DFT results

Br1 Mn1 S2 Sb1 in C2/m, Cr incorporated on the Mn sublattice (next to 4 Br and 2 S), 25% Cr-doped | HSE06 hybrid DFT | theoretical occupied-unoccupied gap 1.653 eV | net spin magnetization integrated over the cell 19 μB | highest spin magnetic moment among all atomic sites 4.557 μB
Mo1 S2 Se1 Te1 Ti1 in Pm | rVV10 (remark: doubtful: the cell and its end members may not have kept one structure) | mixing enthalpy with respect to Pm Mo2S2SeTe and Pm Ti2S2SeTe 30.95 meV/atom
B1 K1 S2 in R-3c | PET-OMAD-S (machine-learned potential) | ΔHf -0.88 eV per atom
Ag3 Ba3 Ca1 Pd3 Sr2 in C2 | DFT-LDA | DOS near EF (about ±0.4 eV) 0.514 states/eV per atom
Ba3 O6 Ti2 in I4/mmm, (1 0 1) surface, 3.9 Å thick layer | r2SCAN meta-GGA | DOS near EF (about ±0.2 eV) 0.919 states/eV per atom
Ga4 Ni3 Ru1 Y2 in P-4m2, neutral vacant Ni site (4-fold site), vs. pure elements, 30 atoms/cell | r2SCAN meta-GGA | formation energy E_f 1.43 eV
La3 N1 Se1 Te1 in P21/m | SCAN+rVV10 (remark: doubtful: it includes the strain energy of another functional's geometry) | ΔHf -1.84 eV per atom
Hf2 S3 Se3 Zr1 in P31m | optB86b-vdW | theoretical minimum direct energy gap 1.435 eV
Al1 Ti3 in I4/mmm, Pb incorporated on the Al sublattice, 1 in every 9 substituted | r2SCAN meta-GGA | ΔE_sub 0.62 eV
Mo1 Re1 S9 Te1 W3 in Cm | r2SCAN+D3(BJ) | avg. distance from Mo to its 4 NNs 2.403 Å | avg. distance from W to its 4 NNs 2.405 Å
Nb3 S1 in C2, N incorporated on the S sublattice, 1 in every 8 substituted | HSE06 hybrid DFT | DOS near EF (about ±0.4 eV) 0.447 states/eV per atom
hexagonal GaTe in P63/mmc | DD-RSH-CAM | theoretical max. energy gap near EF 1.043 eV | theoretical occupied-unoccupied gap 1.043 eV [measured: GaTe (P63/mmc): smallest direct gap = 1.45 eV (film, optical transmission)]
Mo1 V3 in Fm-3m, (1 1 0) surface, 8.5 Å thick layer | HISS | theoretical band gap 0.00 eV
Ag1 Pd6 Zn2 in Fmmm | r2SCAN-L | theoretical band gap 0.00 eV
trigonal BaSi2 in P-3m1, Sc substituting for Ba, 25% Sc | HISS | DOS near EF (about ±0.4 eV) 0.206 states/eV per atom
SnGeSe2Te2 in P1 | GW (G₀W₀@r2SCAN) | theoretical band gap 1.15 eV